Within GGA-PBE, Cd1 Hg2 (space group I4/mmm) (at the lattice parameters of Hf$_{2}$Cd) is found to have a mean NN distance of 3.100 Å and an average distance from the Hg site to its 12 nearest neighbors of 3.157 Å.
ordered CuGa$_{0.5}$Al$_{0.5}$S$_{2}$ (space group I$\bar{4}$) (under biaxial strain of +0.75% in the (001) plane) was studied in vdW-DF2, where its volume per atom equals 20.9 Å³ per atom.
Within GGA-PBE, ordered SrHf$_{0.5}$Zr$_{0.5}$O$_{3}$ (space group I4/m) is found to have a formation energy from the elements of -3.44 eV per atom.
Within GGA-PBEsol, Ge2 Pb1 Si1 (space group P3m1) is found to have a formation energy from the elements of 0.23 eV per atom.
Within r²SCAN, a 2D sheet of In1 S1 (uniaxially strained in-plane by -1.5%, normal to a shortest lattice vector) is found to have an electron affinity (EA) of 4.47 eV.
Within GGA-PBE, Ag1 Al1 Li2 N2 (space group Pmn2$_{1}$) (6 GPa) is found to have a longest center-to-vertex distance in the Ag coordination polyhedron of 2.944 Å and a (V − V$_{0}$)/V$_{0}$ of -5.333 %.
Within MACE-MPA-0 (machine-learned potential), Ni6 Pt1 Ru1 Si8 (space group Pm) is found to have a volume per atom of 12.8 Å³ per atom.
Within DFT-LDA, Y2Sc4GaN7 (space group R3m) is found to have a computed smallest direct gap of 0.873 eV.
ordered SrTi$_{0.5}$Zr$_{0.5}$O$_{3}$ (space group P4/mmm) was studied in MS2, where its volume per atom equals 13.1 Å³ per atom.
Within GGA-PBE, N2 Ta1 W1 (space group P$\bar{3}$m1) is found to have a density of states N(E) averaged over approximately E$_{F}$ ± 0.4 eV of 0.414 states/eV per atom.
C4 Ca1 Fe1 Os2 (space group Cmcm) was studied in GGA-PBE, where its volume per atom equals 10.4 Å³ per atom.
Co1 Ge2 Pd1 Pt2 Si2 (space group I4mm) (under biaxial strain of +0.5% in the (001) plane) was studied in PET-OMAD-S (machine-learned potential), where its total energy per atom referenced to zero strain equals 0.545 meV per atom and its average in-plane stress (tensile positive) equals 1.210 GPa.
Within GFN1-xTB (tight binding), GeSi3C6 (space group Cm) (+2% biaxial strain in the (001) plane, other dimensions held) (remark: doubtful: it relaxed to a cell whose proportions differ from the given one's by over 8%) is found to have a density of states N(E) averaged over approximately E$_{F}$ ± 0.2 eV of 0.329 states/eV per atom, a total energy per atom referenced to zero strain of 8.249 meV per atom and an average in-plane stress (tensile positive) of 6.359 GPa.
Within RPBE+D3, Bi2 S1 Te2 (space group R3m) (3 GPa) is found to have a computed smallest direct gap of 0.529 eV. In experiments on Bi2 S1 Te2 (R-3m) at ambient pressure, the band gap is 0.22 eV (polycrystal, from the Seebeck coefficient against temperature).
Within r²SCAN, β-Ni$_{2}$As$_{2}$O$_{7}$ (space group C2/m) is found to have a maximum site-projected spin moment of 1.710 Bohr magnetons.
Within HSE06@PBE, As1 Na3 Se4 (space group P$\bar{4}$2$_{1}$c) (under biaxial strain of +2.25% in the (001) plane) is found to have a computed smallest direct gap of 1.323 eV.
Within GGA-PBE, Cu2InGaO4 (space group P-3m1) is found to have a compression modulus of 130 GPa.
Within rigid-ion Morse (force field), ordered Ba$_{3}$Sn$_{0.5}$Si$_{0.5}$O$_{5}$ (space group I$\bar{4}$2m) is found to have a volume per atom of 17.9 Å³ per atom.
NbTi2ReS8 (space group No. 156) (on the lattice of NbW2ReS8) was studied in DFT-LDA, where its density of states N(E) averaged over approximately E$_{F}$ ± 0.4 eV equals 0.511 states/eV per atom.
Cd1 Ge2 Si1 Te5 (space group P3m1) (under biaxial strain of -1.6% in the (0001) plane) was studied in DFT-LDA (remark: doubtful), where its total energy per atom referenced to zero strain equals 1.145 meV per atom.
Within r²SCAN, Ba1 Bi2 Mn2 (space group I4/mmm) (under biaxial strain of +1.2% in the (100) plane) is found to have a maximum site-projected spin moment of 4.127 Bohr magnetons. Experimentally, unstrained Ba1 Bi2 Mn2 (ThCr2Si2-type, I4/mmm) has an ordered moment of 3.83 μB (single crystal, for Mn, 4 K, single-crystal neutron diffraction).
Within GGA-PBE, Co3Pd5Ni2 (space group P3m1) is found to have a volume per atom of 13.4 Å³ per atom.
Ba1 Ga1 Ge1 H1 (space group P3m1) was studied in r²SCAN, where its volume per atom equals 21.5 Å³ per atom.
Ba2TiSnO6 (space group P4/mmm) was studied in GGA-PBE, where its theoretical density equals 6.421 g cm⁻³, its mean NN distance equals 2.197 Å, its unit-cell edge length a equals 5.803 Å, its lattice constant c equals 4.126 Å and its average distance from the Ba site to its 8 nearest neighbors equals 2.906 Å.
Within DFT-LDA, WReS3Se (space group Cm) (remark: doubtful: it includes the strain energy of another functional's geometry) is found to have a formation energy from the elements of -0.77 eV per atom.
Within PET-OMat-S (machine-learned potential), TaNb4C5 (space group C2/m) is found to have a softest optical mode frequency at q = 0 (negative if unstable) of 107.5 1/cm.
Within PET-OMAD-S (machine-learned potential), TiWO5 (space group Pmc21) is found to have a volume per atom of 16.3 Å³ per atom.
Within LAK, Co1 Ti1 (space group P$\bar{6}$m2) (remark: doubtful: it includes the strain energy of another functional's geometry) is found to have a formation energy from the elements of 0.32 eV per atom. When Co1 Ti1 (Pm-3m) is measured, the formation enthalpy is -82.6 kJ/mol (298 K, direct synthesis calorimetry).
Within DFT-LDA, Ce1 O2 (space group P4$_{2}$/mnm) is found to have a softest optical mode frequency at q = 0 (negative if unstable) of 30.27 1/cm and a one-third of the trace of the high-frequency dielectric tensor of 6.376. When Ce1 O2 (fluorite, Fm-3m) is measured, the electronic permittivity is 5.31.
ordered In$_{0.2}$Sc$_{0.6}$Al$_{0.2}$N (space group Cm) was studied in MS2, where its computed bandgap energy equals 1.48 eV.
Within PET-OMAD-S (machine-learned potential), ordered Ga$_{0.5}$Al$_{2.5}$N$_{2}$As (space group P3m1) (under biaxial strain of -1.5% in the (0001) plane) is found to have a volume per atom of 13.7 Å³ per atom.
ordered Ge$_{0.5}$Si$_{0.5}$SSe (space group C2) (C2 configuration, 50% heteroatomic pairs) was studied in GGA-PBE (remark: doubtful: it includes the strain energy of another functional's geometry), where its E − E(C2 order, 67% unlike pairs) equals 1.378 meV per atom.